Computed values

wurtzite BeO, pressure: 6 GPa; DFT (PBEsol) (remark: without LO-TO splitting); ω_max(Γ): 891 cm⁻¹ [experiment: BeO (bromellite, P63mc) at ambient pressure: highest zone-centre phonon = 1097 cm⁻¹ (Raman)]
defect stannite ZnGa2Se4 in I-42m; DFT (LDA); volume per atom: 23.0 Å³ per atom
L12 Fe3Pt in Pm-3m; r2SCAN+rVV10; density of electronic states g(E) within roughly 0.2 eV on either side of the Fermi level: 0.942 states/eV per atom; average Fermi velocity: 3.134 10⁵ m/s; spin polarisation of the electronic states near the Fermi level: -78.34 %; largest local magnetic moment (spin contribution): 3.076 Bohr magnetons [experiment: ordered moment = 2.7 μB (for Fe)]
Mg5 O6 Zn1 in P-4m2; SevenNet-l3i5 (machine-learned potential); volume per atom: 15.0 Å³ per atom
Ru2 Sc3 Si1 in P4/mmm; DFT (r2SCAN); ρλ along the c-axis: 30.33 10⁻¹⁶ Ω m²
wurtzite CdS, +2% strain along the [11-20] axis, no transverse cell relaxation; DFT (r2SCAN); E_strained − E_unstrained: 2.180 meV atom⁻¹; uniaxial stress (+ tensile, − compressive): 1.655 GPa
As2 Ga4 Se1 Sn1 in I-42m; r2SCAN+D3(BJ) (remark: doubtful: it includes the strain energy of another functional's geometry); E_form: -0.34 eV per atom
stannite Cu2CdSnSe4, -3.6% biaxial strain parallel to (100); BLYP; volume per atom: 26.4 Å³ per atom [experiment: unstrained Cu2CdSnSe4 (I-42m): volume = 24.26 Å³/atom (diffraction)]